At the HSE06 level, a (0 1 0)-oriented surface of BaMgF₄ in Cmcm (thickness t = 7.2 Å) shows a calculated minimum direct band gap of 8.598 eV. Measurements on bulk BaMgF4 (Cmc21) find an optical gap of 9.5 eV (absorption onset from transmission and excitation spectra).
At the HSE06+D3(BJ) level, a 2D sheet of ordered Hf₀.₆Ti₀.₄S₂ in C2/m (2-layer slab) shows a calculated minimum direct band gap of 1.337 eV.